Simulation summary

crystal & space group & case & method & remark & result & experiment \\
\hline
K2InAl & I-4m2, tetragonal & - & r²SCAN+rVV10 & - & near-Fermi-level density of states (DOS, window half-width ≈ 0.4 eV) 0.093 states/eV per atom & - \\
InAlAsSb(11-20) surface & R3m, rhombohedral & 5.8 Å slab & DFT-PBEsol & doubtful: the cell's symmetry or starting geometry may have kept it from a lower structure & surface energy σ 0.6 J/m2 & - \\
tungstenite (tungsten(IV) sulfide) & P63/mmc, hexagonal & substitutional Nb on the W site, 1/8 substitution & MACE-MPA-0 (machine-learned potential) & doubtful: it includes the strain energy of another functional's geometry & substitution energy -0.2 eV & - \\
ZrSiC2 & P3m1, trigonal & substitutional B on the C site (site 2 of 6), 1/24 substitution & DFT (LDA) & doubtful: the moment doesn't fit the electron count, so bands are partly filled on this k-mesh & total magnetic moment per cell 0.751 μB; largest on-site spin moment 0.243 μB & - \\
PdCrSb2 & - & slab cut parallel to the (10-10) plane, ≈7 Å thick, Sb → Si substitution at the outermost Sb sites & AM05 & - & electron work function 4.3 eV & - \\
1T-SnSe2 & P-3m1 & - & WC & - & computed band gap E_g 0.3 eV & band gap 1.0 eV (1T layered hexagonal (trigonal), optical absorption) \\
fluorite-type Al2Cu & Fm-3m & (110) surface, 10.1 Å film & DFT (LDA) & - & near-Fermi-level density of states (DOS, window half-width ≈ 0.2 eV) 0.337 states/eV per atom & - \\
RbCu4S3 & P4/mmm, tetragonal & substitutional Te on the S site (8-fold site), 1/12 substitution & DFT-PBE & doubtful & near-Fermi-level density of states (DOS, window half-width ≈ 0.4 eV) 0.389 states/eV per atom & - \\
PbCdTe2 & - & neutral antisite Te on the Cd sublattice in a sheet, cell size N_atoms = 36 & DFT-r2SCAN & doubtful: the moment doesn't fit the electron count, so bands are partly filled on this k-mesh & total magnetic moment per cell 1 μB; largest on-site spin moment 0.142 μB & - \\
NbSiC2 & P63mc, hexagonal & neutral H interstitial, cell size N_atoms = 32 & DFT-r2SCAN & doubtful: the average over energy may be far from the value at the Fermi level itself, and can even change the other way & near-Fermi-level density of states (DOS, window half-width ≈ 0.4 eV) 0.371 states/eV per atom & - \\
carbon (C) & - & Li at a substitutional site in a sheet, with 2.08% lithium & DFT-r2SCAN & doubtful & computed largest energy gap near the Fermi level 0.315 eV & - \\
Sn3GeO8 & I-42m, tetragonal & - & DFT-PBEsol & - & average volume per atom 11 Å3/atom & - \\
LiSr2Ge3 & Pnnm & (010) surface, 11.7 Å film & DFT-PBEsol & - & electron work function 2.5 eV & - \\
BaHg & Pm-3m, cubic & neutral missing Hg atom, cell size N_atoms = 32 & DFT-PBEsol & - & average nearest-neighbor outward relaxation at the defect site 0.031 Å; max. displacement of host atoms 0.031 Å & - \\
Li2TaNbO6 & R3, rhombohedral & substitutional Mo on the Ta site, 1/4 substitution & DFT-PBE & doubtful & largest on-site spin moment 0.668 μB & - \\
antifluorite Mg2Ge & Fm-3m & (111) surface, 14.8 Å film & rSCAN & - & conduction band minimum below the vacuum level 2.7 eV & - \\
CaGaSi3 & Fmm2 & - & MACE-MPA-0 (machine-learned potential) & doubtful: it relaxed to a cell whose proportions differ from the given one's by over 8% & transverse elastic wave velocity in the polycrystal 1.911 km/s; Debye temperature (elastic) 239.9 K & - \\
TaMoSe4 & Cm, monoclinic & 2D sheet, 1L & DFT-PBE & - & near-Fermi-level density of states (DOS, window half-width ≈ 0.2 eV) 0.598 states/eV per atom & - \\
yttrium hypocarbide electride(11-20) surface & R-3m, rhombohedral & 5.4 Å slab & DFT (LDA) & doubtful: it includes the strain energy of another functional's geometry & surface energy σ 1.5 J/m2 & - \\
W3S4Se2 & Cm & sheet, 1 layer & DFT (LDA) & doubtful & E_vac − E_VBM 5.5 eV & - \\
Pb2HfTiO6 & Pmm2, orthorhombic & neutral antisite Ti on the Pb sublattice, cell size N_atoms = 30 & DFT-PBEsol & - & average nearest-neighbor outward relaxation at the defect site -0.077 Å; max. displacement of host atoms 0.687 Å & - \\
SnSiC2 & P3m1, trigonal & neutral missing Si atom (site 1 of 3), cell size N_atoms = 36 & DFT-PBEsol & doubtful: the moment doesn't fit the electron count, so bands are partly filled on this k-mesh & computed largest energy gap near the Fermi level 0.241 eV; computed E_LUMO − E_HOMO 0.000 eV & - \\
Bi5SbTe9 & - & 2D sheet & DFT-r2SCAN & - & unit-cell parameter a 4.382 Å; lattice parameter b 11.62 Å; distance between the outermost atomic planes 7.543 Å & - \\
GaAlAs2 & - & (11-20) film, about 8 Å thick ({110} on the underlying cubic axes), with P for the outermost As & DFT-PBE & - & conduction band minimum below the vacuum level 4.1 eV & - \\
indium monoantimonide (InSb) & - & slab cut parallel to the (110) plane, ≈12 Å thick, Sb → P substitution at the outermost Sb sites & DFT-PBEsol & - & E_vac − E_VBM 4.8 eV & - \\
Ta2VC3(001) surface & Immm, orthorhombic & 4.7 Å slab & DFT-r2SCAN & - & electron work function 4.2 eV & - \\
Sc2AlIn2GaN6 & C2 & - & SevenNet-l3i5 (machine-learned potential) & - & polycrystalline shear modulus in the Voigt-Reuss-Hill approximation 80.17 GPa; E_VRH 205.8 GPa; maximum zone-centre phonon frequency ω_max of the modelled cell 605.7 1/cm; E_mix (ref. Sc2AlIn3N6 and Sc2AlGa3N6, both C2/m) 9.160 meV per atom; ν (Hill average) 0.284; longitudinal sound speed in the polycrystalline material 6.611 km/s & - \\
WMoSeTe3 & C2/m, monoclinic & 2D sheet, 1L & DFT-PBEsol & doubtful: it includes the strain energy of another functional's geometry & E_f -0.3 eV/atom & - \\
PtCuAl4 & I422, tetragonal & substitutional Ga on the Al site, 1/16 substitution & RPBE & - & near-Fermi-level density of states (DOS, window half-width ≈ 0.4 eV) 0.371 states/eV per atom & - \\
Si2SnGe & P-4m2 & neutral Ge-on-Si antisite, 32-atom cell, from the pure elements & MACE-MPA-0 (machine-learned potential) & - & defect formation enthalpy ΔH_f -0.1 eV & - \\
β-nickel monoaluminide(110) surface & - & 12.0 Å slab & SevenNet-l3i5 (machine-learned potential) & - & surface energy σ 1.5 J/m2 & - \\
Na4MnN2S & P4/mmm, tetragonal & - & DFT (LDA) & - & near-Fermi-level density of states (DOS, window half-width ≈ 0.4 eV) 0.319 states/eV per atom & - \\